DFT results

DFT (PBEsol) run on Ti3Ni4 (space group I4/mmm) finished: bulk modulus K = 166 GPa
DFT (PBEsol) run on scheelite-type calcium tungstate finished: bulk modulus K = 81 GPa; vs experimental value: bulk modulus = 74 GPa (scheelite, powder, ADXRD in diamond-anvil cell)
EAM (force field) run on Fe7Co2Al3 (space group C2/m) finished: bulk modulus K = 143 GPa
r2SCAN meta-GGA run on TaNbCo6 (space group Pmm2) finished: bulk modulus K = 207 GPa
PET-OMat-S (machine-learned potential) run on TiPt6Sn (space group P4/mmm) finished: bulk modulus K = 209 GPa
r2SCAN meta-GGA run on MnPd2Ga (space group Fm-3m) finished: bulk modulus K = 154 GPa
HISS run on Nb6WPd (space group I4/mmm) finished: bulk modulus K = 214 GPa
PET-OMat-S (machine-learned potential) run on La4BiAs2Te (space group P-1) finished: bulk modulus K = 57 GPa
PET-OMat-S (machine-learned potential) run on InGa3SbAs3 (space group P1), in the InAl3SbAs3 lattice finished: bulk modulus K = 54 GPa
DFT-LDA run on cubic cesium cadmium chloride (space group Pm-3m) finished: bulk modulus K = 42 GPa
r2SCAN meta-GGA run on Co3Pd2 (space group P4/mmm), in the Co3Ni2 lattice finished: bulk modulus K = 416 GPa
DFT (PBEsol) run on MoIr7 (space group P-6m2), in the MoCo7 lattice finished: bulk modulus K = 1205 GPa